DFT results

According to LDA, the (110) facet of tetragonal Sc₂RuSn (space group No. 123) (d_slab = 6.8 Å) (remark: doubtful) has a density of states within about 0.2 eV of the Fermi level of 0.792 states/eV per atom.

At the r2SCAN+rVV10 level, the (100) surface of La3Fe2B2N3 (space group I4/mmm) (5.5 Å film) shows a density of states within about 0.2 eV of the Fermi level of 0.356 states/eV per atom, a spin polarisation near the Fermi level of 5.60 % and a largest spin moment on one atom of 2.763 μB.

According to GGA-PBEsol, the (112̄0) facet of rhombohedral Sc₂InS (space group No. 160) (d_slab = 7.0 Å) has a density of states within about 0.2 eV of the Fermi level of 0.820 states/eV per atom.

According to optPBE-vdW, the (110) facet of tetragonal TaNb₂W₃ (space group No. 123) (d_slab = 6.8 Å) has a density of states within about 0.2 eV of the Fermi level of 0.979 states/eV per atom.

According to HSE, a (001)-oriented slab of Au₂Cu₃ (~15 Å thick, outermost Au replaced by Li) (remark: doubtful) has a density of states within about 0.2 eV of the Fermi level of 0.237 states/eV per atom.

At the HISS level, the (101̄1) facet of trigonal Ti₁₀Sn₇ (space group No. 162) (d_slab = 8.7 Å) shows a density of states within about 0.2 eV of the Fermi level of 0.547 states/eV per atom.

According to r²SCAN, the (100) facet of orthorhombic CoAl₂TeO₈ (space group No. 65) (d_slab = 9.2 Å) has a density of states within about 0.2 eV of the Fermi level of 0.232 states/eV per atom, a spin polarisation near the Fermi level of -100 % and a largest spin moment on one atom of 2.741 μB.

According to r²SCAN, a (100)-oriented slab of MnAu₃ (~8 Å thick, outermost Au replaced by Pd) has a density of states within about 0.2 eV of the Fermi level of 0.334 states/eV per atom, a spin polarisation near the Fermi level of -4.53 % and a largest spin moment on one atom of 4.522 μB.

According to HSEsol, tetragonal AgCu₂Al₄ (space group No. 107) has a density of states within about 0.2 eV of the Fermi level of 0.298 states/eV per atom.

According to vdW-DF3-opt2, the (110) facet of cubic MgPtAs (space group No. 216) (d_slab = 6.4 Å) (remark: doubtful) has a density of states within about 0.2 eV of the Fermi level of 0.455 states/eV per atom.

According to HSE, the (100) facet of tetragonal CaRhGeSi₂ (space group No. 107) (d_slab = 4.2 Å) (remark: doubtful) has a density of states within about 0.2 eV of the Fermi level of 0.305 states/eV per atom.

According to LDA, a (110)-oriented slab of NbRh₂Al (~8 Å thick, outermost Al replaced by Sn) has a density of states within about 0.2 eV of the Fermi level of 0.739 states/eV per atom.

At the LDA level, the (110) facet of tetragonal AgCu₂Al (space group No. 99) (d_slab = 10.9 Å) shows a density of states within about 0.2 eV of the Fermi level of 0.346 states/eV per atom.

According to OFR2, tetragonal TiPt₃ (space group No. 139) has a density of states within about 0.2 eV of the Fermi level of 0.578 states/eV per atom and a mean Fermi velocity of 3.539 10⁵ m/s.

At the r²SCAN level, a (112̄0)-oriented slab of CoCu₂Al (~8 Å thick, outermost Al replaced by Ti) (remark: doubtful) shows a density of states within about 0.2 eV of the Fermi level of 0.474 states/eV per atom, a spin polarisation near the Fermi level of -26.98 % and a largest spin moment on one atom of 1.506 μB.

At the r²SCAN level, a (100)-oriented slab of CaPdAgSi₂ (~10 Å thick, outermost Ag replaced by Cu) shows a density of states within about 0.2 eV of the Fermi level of 0.491 states/eV per atom.

According to r²SCAN, a (100)-oriented slab of Pd₂Au₆Al (thickness ≈ 14 Å, indices referred to the ordered cell, Cu substituted for the outermost Au) has a density of states within about 0.2 eV of the Fermi level of 0.319 states/eV per atom.

According to OFR2, the (100) facet of tetragonal ZrNi₂Si₂ (space group No. 129) (d_slab = 7.6 Å) has a density of states within about 0.2 eV of the Fermi level of 0.589 states/eV per atom.

According to AM05, hexagonal ScAuSn (space group No. 186) has a density of states within about 0.2 eV of the Fermi level of 0.239 states/eV per atom.

At the LDA level, the (110) facet of tetragonal Ir₂AuZn₃ (space group No. 123) (d_slab = 8.7 Å) shows a density of states within about 0.2 eV of the Fermi level of 0.548 states/eV per atom.

According to HSE, orthorhombic Ru₃Rh (space group No. 44) has a density of states within about 0.2 eV of the Fermi level of 0.700 states/eV per atom and a mean Fermi velocity of 6.379 10⁵ m/s.

According to r²SCAN, the (0001) facet of hexagonal Ta₃Se₄ (space group No. 176) (d_slab = 8.5 Å) has a density of states within about 0.2 eV of the Fermi level of 0.729 states/eV per atom.

At the GGA-PBEsol level, the (100) surface of CaAu2Si2 (space group I4/mmm) (12.9 Å film) shows a density of states within about 0.2 eV of the Fermi level of 0.395 states/eV per atom.

At the HSE level, the (101̄0) facet of hexagonal Hf₃RhPd₂Al₃ (space group No. 189) (d_slab = 6.2 Å) shows a density of states within about 0.2 eV of the Fermi level of 0.679 states/eV per atom.

According to HSEsol, the (110) facet of tetragonal SrCuGe (space group No. 109) (d_slab = 7.6 Å) has a density of states within about 0.2 eV of the Fermi level of 0.522 states/eV per atom.

According to LDA, the (100) facet of tetragonal YMnFeSi₂ (space group No. 119) (d_slab = 7.7 Å) has a density of states within about 0.2 eV of the Fermi level of 0.755 states/eV per atom, a spin polarisation near the Fermi level of -27.32 % and a largest spin moment on one atom of 2.496 μB.

In the lab, BaMn2Bi2 (I4/mmm) shows an ordered moment of 3.83 μB (ThCr2Si2-type, single crystal, for Mn, 4 K, single-crystal neutron diffraction). At the HSE level, tetragonal BaMn₂Bi₂ (space group No. 139) (remark: not the ground state) shows a density of states within about 0.2 eV of the Fermi level of 0.307 states/eV per atom, a spin polarisation near the Fermi level of -17.18 % and a largest spin moment on one atom of 4.511 μB.

At the r²SCAN level, a (110)-oriented slab of Ca₂Pd₃ (~9 Å thick, outermost Ca replaced by La) shows a density of states within about 0.2 eV of the Fermi level of 0.392 states/eV per atom.

According to HSE, tetragonal La₄Y₄Sc (space group No. 139) has a density of states within about 0.2 eV of the Fermi level of 1.365 states/eV per atom.

According to GGA-PBEsol, tetragonal Fe₅CoNi₄ (space group No. 123) has a density of states within about 0.2 eV of the Fermi level of 0.842 states/eV per atom, a spin polarisation near the Fermi level of -28.41 %, a shear modulus (Hill average) of 96.31 GPa, a Young's modulus (Hill average) of 250.1 GPa, an elastic constant C11 of 378.7 GPa and an elastic constant C12 of 56.38 GPa.

At the HSE level, the (100) facet of tetragonal Nb₂Fe (space group No. 139) (d_slab = 6.2 Å) shows a density of states within about 0.2 eV of the Fermi level of 0.702 states/eV per atom, a spin polarisation near the Fermi level of -11.76 % and a largest spin moment on one atom of 3.308 μB.

According to GGA-PBEsol, the (001) facet of orthorhombic TiV₅W₆ (space group No. 71) (d_slab = 13.0 Å) has a density of states within about 0.2 eV of the Fermi level of 0.982 states/eV per atom.